Calculated properties

At the r²SCAN+rVV10 level, bismuth telluride iodide (BiTeI) [P3m1, trigonal] shows an optical permittivity ε_opt of 10.6. As measured, it has an electronic permittivity of 19 (in the basal plane).
At the DFT (LDA) level, Ca2AlNbO6 [P21/c] shows an optical permittivity ε_opt of 4.62.
At the DFT (r2SCAN) level, LiF [Fm-3m] (on the r2SCAN+D4 structure) shows an optical permittivity ε_opt of 2.00. Experiment gives it an electronic permittivity of 1.9 (table mostly at 300 K).
At the HSEsol level, bismuth niobate (BiNbO4) [Pnna, orthorhombic] shows an optical permittivity ε_opt of 5.24.
According to DFT (PBEsol), beta-gallium(II) sulfide (at the r2SCAN+rVV10 geometry) (remark: on the structure from r²SCAN+rVV10) has an optical permittivity ε_opt of 6.47. Experimentally, it has an electronic permittivity of 6.7 (hexagonal, in the basal plane).
According to hybrid DFT (HSE06), zinc aluminate spinel has an optical permittivity ε_opt of 3.13.
According to DFT (PBE), copper metaborate CuB2O4 has an optical permittivity ε_opt of 5.00.
According to r²SCAN with independent particles and r²SCAN's gap, alpha-niobium dioxide [I41/a, tetragonal] (with r2SCAN cell and atomic positions) has an optical permittivity ε_opt of 10.5. Experimentally, it has an electronic permittivity of 7.2 (low-temperature phase (distorted rutile), in the basal plane, 298 K, IR reflectance oscillator fit).
At the r²SCAN+D3 level, BIBO (BiBO) shows an optical permittivity ε_opt of 3.40. Measurements on it find an electronic permittivity of 3.3 (monoclinic, single crystal, along c, 300 K, polarized IR reflectivity).
At the hybrid DFT (HSE06) level, nickel orthoborate (Ni3(BO3)2) [Pnnm, orthorhombic] shows an optical permittivity ε_opt of 3.61.
According to r²SCAN0, gray selenium has an optical permittivity ε_opt of 5.64. As measured, Se (P3221) has an electronic permittivity of 11.6 (gray (trigonal), along c, high frequency).
According to r²SCANh, beryllonite (sodium beryllium phosphate) has an optical permittivity ε_opt of 2.39.
At the DFT (r2SCAN) level, magnesium thiogallate (MgGa2S4) [C2/c, monoclinic] (at the r2SCAN+rVV10 geometry) shows an optical permittivity ε_opt of 5.22.
At the r²SCAN with independent particles and G0W0's gap level, inverse perovskite lithium barium fluoride (with r2SCAN cell and atomic positions) shows an optical permittivity ε_opt of 2.27.
At the revPBE level, Ba3V4O13 [C2/c] (remark: it relaxed far from the starting structure) shows an optical permittivity ε_opt of 3.29.
According to hybrid DFT (HSE06), chalcopyrite cadmium silicon arsenide has an optical permittivity ε_opt of 10.6. Measurements on CdSiAs2 (I-42d) find an electronic permittivity of 11.6 (in the basal plane).
At the DFT (PBEsol) level, fluorite-type strontium chloride [Fm-3m, cubic] shows an optical permittivity ε_opt of 3.02. Measurements on SrCl2 (Fm-3m) find an electronic permittivity of 2.86 (single crystal, 300 K, from classical oscillator fit to measured reflectivity, far-infrared reflectivity).
At the r²SCAN with independent particles and r²SCAN's gap level, tetragonal potassium azide [I4/mcm, tetragonal] (with r2SCAN cell and atomic positions) shows an optical permittivity ε_opt of 3.22. In the lab, KN3 (I4/mcm) shows an electronic permittivity of 2.3.
At the DFT (LDA) level, rutile zinc difluoride shows an optical permittivity ε_opt of 2.63.
At the DFT (r2SCAN) level, MgNb2O6 [Pbcn] shows an optical permittivity ε_opt of 4.56.
According to hybrid DFT (HSE06), rock salt silver(I) bromide (with r2SCAN cell and atomic positions) (remark: on the structure from r²SCAN) has an optical permittivity ε_opt of 4.87. In experiments on it, the electronic permittivity is 4.6 (from n squared).
According to PBE+D3, rock salt strontia has an optical permittivity ε_opt of 3.80. In experiments on SrO (Fm-3m), the electronic permittivity is 3.46 (rocksalt).
According to PBE0, inverse spinel magnesium ferrite [Imma, orthorhombic] has an optical permittivity ε_opt of 4.64.
At the revPBE level, Gd-211 (Gd211) shows an optical permittivity ε_opt of 6.46.
At the hybrid DFT (HSE06) level, CoGa2O4 [Imma] (on the r2SCAN structure) (remark: on the structure from r²SCAN) shows an optical permittivity ε_opt of 3.90.
According to HSEsol, chalcopyrite copper gallium disulfide [I-42d, tetragonal] has an optical permittivity ε_opt of 6.49. In the lab, it shows an electronic permittivity of 6.15 (298 K).
According to HSE06+D3, wolframite-type manganese molybdate (remark: D3 may have made this false) has an optical permittivity ε_opt of 5.45.
At the r²SCAN with independent particles and r²SCAN's gap level, pyrite FeS2 [Pa-3] (on the r2SCAN structure) shows an optical permittivity ε_opt of 15.2. Experiment gives it an electronic permittivity of 19.8 (298 K).
At the HSE06+D3 level, anglesite (lead(II) sulfate) [Pnma, orthorhombic] (remark: D3 may have made this false) shows an optical permittivity ε_opt of 3.34.
At the DFT (r2SCAN) level, beryllium aluminum oxide (BeAl2O4) [Pnma, orthorhombic] shows an optical permittivity ε_opt of 2.99.
According to B3LYP, double perovskite strontium yttrium tantalate has an optical permittivity ε_opt of 3.82.
According to DFT (r2SCAN), cubic perovskite BZO (crystal structure from r2SCAN with D4 dispersion) has an optical permittivity ε_opt of 4.48. Experimentally, it has an electronic permittivity of 4.